Ag1 Cr1 S2 in R3m | PBE+U | net magnetic moment: 0.75 μB/atom
Ba1 I1 P1 in Cc | DFT-PBE (remark: without LO-TO splitting) | highest zone-center phonon frequency: 199 cm-1
Cl6 Cs1 Li1 Pb2 in P4/mmm | DFT-PBE (remark: without LO-TO splitting) | highest zone-center phonon frequency: 249 cm-1
Ca1 O4 Zn3 in Amm2, biaxially strained by +1% in the (010) plane | MACE-MPA-0+D3(BJ) (machine-learned potential) | volume: 14.0 Å³/atom
ordered Sn0.25Si0.75O2 in P2/m, +1.5% [001] uniaxial strain, lateral dimensions fixed | vdW-DF | mean electron effective mass: 0.46 m_e
Cd1 Hg1 S1 Se1 in Pmm2 | DFT-PBEsol | lowest optical phonon at the zone centre (negative if imaginary): 29.29 cm⁻¹
V2CP in P4/mmm | DFT-PBE | formation energy: -0.14 eV/atom
Cd2 Hg1 S2 Se1 in P3m1 | PET-OMat-S (machine-learned potential) | elastic constant C44: 14.45 GPa | Poisson's ratio (Hill average): 0.347 | longitudinal speed of sound in a polycrystal: 3.534 km/s | transverse speed of sound in a polycrystal: 1.710 km/s | elastic Debye temperature: 189.3 K
GeSi2O6 in C2, +1.6% biaxial strain in the (100) plane, other dimensions held | DFT-PBEsol | energy relative to the unstrained cell: 1.322 meV/atom | mean in-plane stress, positive in tension: 1.435 GPa
simple cubic Ge in Pm-3m | vdW-DF | volume: 22.4 Å³/atom; vs experiment: Ge (Fd-3m): volume 22.63 Å³/atom (298 K, diffraction)
Ir1 Pt3 Si4 in I4mm | DFT-PBEsol | calculated band gap: 0.00 eV
MgBeSe2 in R-3m | HSE06@PBE | calculated smallest direct gap: 2.271 eV
Co1 Mo1 Ni1 Si6 in I4mm, biaxially strained by +1.5% in the (001) plane | DFT (LDA) | density of states within about 0.2 eV of the Fermi level: 0.356 states/eV per atom
Nb2 Se5 Te3 W2 in P3m1, (0001) plane strained biaxially by +1%, remaining dimensions unchanged | rev-vdW-DF2 | density of states within about 0.4 eV of the Fermi level: 0.421 states/eV per atom | energy relative to the unstrained cell: 2.292 meV/atom | mean in-plane stress, positive in tension: 1.752 GPa
As2 Cs1 Cu1 Ga1 in P-4m2 | PET-OMAD-S (machine-learned potential) | lowest optical phonon at the zone centre (negative if imaginary): 38.61 cm⁻¹
Be1 S2 in Cccm, (001) plane strained biaxially by +4.5%, remaining dimensions unchanged | DFT-PBEsol | mean electron effective mass: 0.27 m_e
Cd1 Se1 Te1 Zn1 in R3m, uniaxial [1-100] strain of +1.5% | PET-MAD-S 1.6 (machine-learned potential) | volume: 28.8 Å³/atom
Nb1 Si6 Ta2 in C222 | DFT-PBE | lattice constant a: 4.807 Å | lattice constant b: 8.330 Å | lattice constant c: 6.599 Å | density: 7.834 g/cm³ | mean distance to the nearest neighbour: 2.583 Å | shortest distance from Nb to its first shell of neighbours: 2.614 Å
B1 In1 N2 in P3m1 | GW (G₀W₀@PBE) | calculated smallest direct gap: 1.391 eV
In2Sc4BN7 in Imm2 | DFT-PBE | formation energy: -0.67 eV/atom
Mg1 S2 Sn1 in P4mm | rev-vdW-DF2 | lowest optical phonon at the zone centre (negative if imaginary): 68.09 cm⁻¹
BaPbF4 in R-3m, on the lattice of SrPbF4 | DFT-PBEsol | calculated band gap: 4.55 eV
BaCo2P2 in I4/mmm | DFT-PBEsol | density of states within about 0.2 eV of the Fermi level: 0.801 states/eV per atom | spin polarisation near the Fermi level: 23.59 % | largest spin moment on one atom: 0.311 μB
MgZn4O5 in I-4m2, -2.25% uniaxial strain along [001], other dimensions held | DFT (LDA) | calculated smallest direct gap: 1.103 eV; vs experiment: Zn0.8Mg0.2O (alloy, Fm-3m): smallest direct gap 4.73 eV (film, abstract says band gap)